r2SCAN predicts that tetragonal Cd4SeTe4Zn (I-4m2) has a volume of 32.5 Å³ per atom.
PBEsol predicts that monoclinic Li2Te3U (C2/m) has a volume of 26.7 Å³ per atom.
HSE06 predicts that Ti2Ag (I4/mmm) (-0.75% uniaxial strain along [001]) has a volume of 17.1 Å³ per atom.
PBEsol gives Ta12RhAuSb2 (Pmm2) a volume of 17.5 Å³ per atom.
rVV10 predicts that monoclinic As2FeNiZr4 (Pm) has a volume of 18.2 Å³ per atom.
PBEsol predicts that orthorhombic As2CrGa2 (Ibam) has a volume of 17.0 Å³ per atom.
r2SCAN gives tetragonal Ge2NiZr (P4/nmm) a volume of 16.1 Å³ per atom.
r2SCAN predicts that orthorhombic As3GaIn5Sb3 (Pmm2) (+3.6% strain applied along the [100] axis) has a volume of 31.2 Å³ per atom.
r²SCAN+D4 predicts that monoclinic C2H8N4O3 (P21/c) (2 GPa) has a volume of 7.7 Å³ per atom. When C2H8N4O3 (P21/c) at ambient pressure is measured, the volume is 8.65 Å³/atom (293 K, diffraction).
HSE06 gives triclinic Al5AsGaN5 (P1) (biaxial ε_∥ = -1.2%, (001) plane) a volume of 11.9 Å³ per atom.
PBEsol gives tetragonal neptunium (P4/nmm) a volume of 17.7 Å³ per atom. Measurements on Np (Pnma) find a volume of 19.22 Å³/atom (diffraction).
r²SCAN+rVV10 gives monoclinic CCrN5NbW4 (Pm) a volume of 10.1 Å³ per atom.
HSE06 predicts that monoclinic Ca2O6RuSc (C2/m) has a volume of 11.9 Å³ per atom.
PBEsol gives tetragonal distrontium iridium tetroxide (I4/mmm) (15 GPa) a volume of 12.6 Å³ per atom. Experiment gives Sr2IrO4 (I41/acd) at ambient pressure a volume of 13.89 Å³/atom (diffraction).
PBEsol predicts that MoPtCo (P21/m) has a volume of 13.4 Å³ per atom.
PBEsol gives monoclinic Pd8SbZn2 (C2/m) a volume of 14.8 Å³ per atom.